DFT results

Crystal; Symmetry; Case; experimental value; Method; Remark; V/N [Å³/atom]
CsICl2; P63/mmc; -; CsICl2 (R-3m): volume = 35.27 Å³/atom (diffraction); PBEsol; -; 51.5
15R-CSi; -; -0.8% biaxial strain in the (11-20) plane; unstrained CSi (P3m1): volume = 10.33 Å³/atom (diffraction); vdW-DF-C09; -; 10.4
AsCa4OSb; I4mm; +1.6% biaxial strain in the (100) plane; -; LDA; -; 23.3
Ga3InPSb3; P3m1; -; -; HSE12+SOC; -; 28.0
N2Zr3; R-3c; -; -; HSE12; -; 14.2
AlIn7P8; F-43m; -; -; LDA; -; 24.2
CaCuS3Y; C2/m; -; -; HSE06; -; 21.0
BiBrTe; P3m1; -; -; r2SCAN+D4; -; 35.5
FeIr2Rh2; Cm; -; -; HSE06; not the ground state; 13.7
Nb5Cr; Cmmm; -; -; PBEsol; -; 16.5
Ta2W; I4/mmm; -; -; rMS-RPBEl; -; 17.1
ClCsF6; R-3; -; -; PBEsol; doubtful; 17.7
O2Ti(B); -; -0.5% uniaxial strain along [010]; unstrained TiO2 (P42/mnm): volume = 10.38 Å³/atom (diffraction); r²SCAN; -; 11.9
AlN2Sc; R-3m; at 12 GPa; -; PBEsol; -; 9.3
half-Heusler LiZnAs; F-43m; -; -; r²SCAN; -; 17.2
AlGaLa; C2/m; -; -; HSE06; -; 23.4
Cu2Sb-type AlGeMn; -; -; volume = 15.15 Å³/atom (diffraction); rev-vdW-DF2; -; 14.8
Cu2Pd3W; P4/mmm; -; -; rVV10; -; 14.6
PbTiF6; Fm-3m; -; -; r2SCAN+rVV10+SOC; -; 20.0
Br4O4Sc3V; Fmm2; at 6 GPa; -; HSE06+D3(BJ); -; 17.2
SrAgIn; Imm2; -2.25% biaxial strain in the (001) plane; -; r2SCAN+rVV10; -; 26.4
Ca2SnTe3; Immm; -; -; PET-OMAD-S (machine-learned potential); -; 31.4
Rh6TiV; P4/mmm; -; -; r2SCAN+SOC; -; 13.7
HfN3Y2; I4/mmm; -; -; PBEsol; -; 13.2
Al4Co4TaTi; Cmmm; -; -; HSE06; -; 13.9
In3AlSb4; P3m1; -; -; PET-OMAD-S (machine-learned potential); -; 33.1
CsRb3As4H4; P1; -; -; r2SCAN+D4; -; 26.5
CsCuI2; P4/nmm; -; -; PBEsol; -; 36.2
AgCuSiTe4Zn; I-4; -; -; r²SCAN; -; 28.2
CuPd2; I4/mmm; -; -; PET-OMAD-S (machine-learned potential); -; 13.5
FLaS; Pnma; -; FLaS (P4/nmm): volume = 19.09 Å³/atom (diffraction); r²SCAN; -; 22.7
Ca2Cu3Si; R-3m; -; -; r²SCAN; -; 17.0